[rev-vdW-DF2] cubic SiCF₈ (P4̄3m): net magnetic moment = 0.0 μB per atom
[r2SCAN+U] trigonal NiO (P3̄m1): density = 6.14 g/cm³, energy above competing phases = 204 meV/atom [experimental value: NiO (fcc, Fm-3m): density = 6.72 g/cm³]
[r2SCAN+rVV10] monoclinic InSbS (C2/m): density = 5.05 g/cm³, energy above competing phases = 57 meV/atom, cohesive energy = 3.27 eV/atom
[DFT (r2SCAN)] tetragonal BaCd₄Al₂ (I4/mmm): net magnetic moment = 0.0 μB per atom
[G0W0@r2SCAN] rhombohedral PbInTeI (R3m), start: r²SCAN: least direct gap by G0W0 from r2SCAN = 1.01 eV, excess of the least direct gap over the band gap by G0W0 from r2SCAN = 0.05 eV
[DFT (r2SCAN)] Sr4TaO6 (P4/mmm): net magnetic moment = 0.0 μB per atom
[DFT (r2SCAN)] monoclinic Li₂MgCrRe₂B₆P₁₂ (Cm), temperature: 300: lattice thermal conductivity along c at 300 K by the Boltzmann equation in r2SCAN = 2.76 W/(m K)
[r2SCAN+rVV10] Cd2ZnSe3 (Imm2): volume = 26 Å³ per atom
[DFT (r2SCAN)] hexagonal ScTi₂B₄C (P6₃/mmc): volume = 9 Å³ per atom
[r2SCAN+rVV10] monoclinic WMoSe₂S₂ (Pm): density = 7.20 g/cm³, energy above competing phases = 21 meV/atom
[DFT (r2SCAN)] hexagonal LuScO₃ (101̄0) surface (P6₃cm): surface energy = 1.4 J/m²
[DFT (r2SCAN)] monoclinic NbO₂ (P2₁/c), temperature: 300: lattice thermal conductivity along c at 300 K by the Boltzmann equation in r2SCAN = 9.11 W/(m K) [experimental value: NbO2 (I41/a): thermal conductivity = 2.9 W/(m K) (film, 52 nm, along c, 295 K, time-domain thermoreflectance)]
[Boltzmann equation in r2SCAN] monoclinic LaBO₃ (Cc), temperature: 300: mean width of the phonons, as a share of their frequency, at 300 K by the Boltzmann equation in r2SCAN = 26.40 %
[DFT (r2SCAN)] Pt3B2 (R-3c): density = 16.41 g/cm³, cohesive energy = 6.13 eV/atom, states at Fermi level = 0.129 per eV per atom
[DFT (r2SCAN)] Hf3Be4C5 (R-3m): shear modulus = 147 GPa, Young's modulus = 359 GPa
[Boltzmann equation in r2SCAN+U] rhombohedral Ba₆Mn₅O₁₅ (R32), temperature: 300 (remark: without scattering by spins): mean lattice thermal conductivity in r2SCAN+U at 300 K = 2.94 W/(m K), lattice thermal conductivity in its worst direction at 300 K by the Boltzmann equation in r2SCAN+U = 2.28 W/(m K), ratio of the best direction's lattice thermal conductivity to the worst's at 300 K by the Boltzmann equation in r2SCAN+U = 1.88